PBE gives Ga₂AlNAs₂ (space group P3m1) (+1.5% biaxial strain in (0001), no Poisson relaxation) an average nearest-neighbour interatomic distance of 2.224 angstrom, a shortest As–neighbor distance in the first coordination shell of 2.420 angstrom and a maximum first-shell bond length around arsenic of 2.489 angstrom.

LDA gives SrPb₃ (space group Pm3̄m) ((111) biaxial strain, ε = +3%) an electronic DOS in a window of about ±0.2 eV centered on the Fermi energy of 0.321 states/eV per atom, an E_strained − E_unstrained of 12.95 meV/atom and a half-trace of the in-plane stress tensor (compression negative) of 2.232 GPa.

HSE06@PBE gives Li₆AsO₅Cl (space group F4̄3m) (+2.25% biaxial strain in (001), no Poisson relaxation) a computed lowest direct band-gap energy E_dir of 5.481 eV.

MACE-MPA-0 (machine-learned potential) predicts that InAlO₃ (space group R3̄c) has a C44 of 77.75 GPa, a Poisson's ratio from the Hill-averaged bulk and shear moduli of 0.370, a vL (polycrystal) of 6.278 km/s, a vt (polycrystal) of 2.848 km/s and an elastic Debye temperature θD of 439.9 K.

r²SCAN+D3(BJ) gives BiSbS₃ (space group C2/m) an atomic volume of 25.8 Å^3/atom.

optB88-vdW gives InBN₂ (space group R3m) (under 10 GPa) an atomic volume of 10.1 Å^3/atom.

PBE+D3(BJ) predicts that Ga₄Se₃S (space group P3m1) has a formation energy from the elements of -0.60 eV per atom.

Experimentally, Nd2NiO4 (low-temperature tetragonal (LTT) Ruddlesden-Popper, P42/ncm) has an ordered moment of 3.2 μB (powder, for Nd, 1.5 K, earlier experiment). LAK predicts that Nd2NiO4 (space group I4/mmm) (remark: doubtful: the run may have ended in a false, metastable or unconverged electronic or spin state) has an electronic DOS in a window of about ±0.2 eV centered on the Fermi energy of 1.202 states/eV per atom, a DOS spin polarization near EF of 98.52 % and a highest spin magnetic moment among all atomic sites of 2.644 μ_B.

r2SCAN predicts that NiFe (space group C2/m) (remark: doubtful: it includes the strain energy of another functional's geometry) has a formation energy from the elements of -0.02 eV per atom.

In experiments on unstrained TiO2 (rutile, P42/mnm), the highest zone-centre phonon is 24.78 THz (B2g mode, Raman scattering). Buckingham (force field) gives TiO2-II (space group Pbcn) (+1.6% uniaxial strain along [001]) (remark: without LO-TO splitting) a highest optical phonon frequency at Γ of 841 cm^-1.

PBE+D3(BJ) predicts that InVTe4 (space group P2/m) (+2.25% biaxial strain in the (001) plane) has a maximum first-shell bond length around tellurium of 2.962 angstrom and a perpendicular strain ε⊥ along the (001) normal of -1.626 %.

Experiment gives Mn3AgN (Pm-3m) an ordered moment of 3.1 μB (for Mn). r2SCAN predicts that Mn₃AgN (space group P4̄m2) has an electronic DOS in a window of about ±0.4 eV centered on the Fermi energy of 0.471 states/eV per atom and a highest spin magnetic moment among all atomic sites of 3.681 μ_B.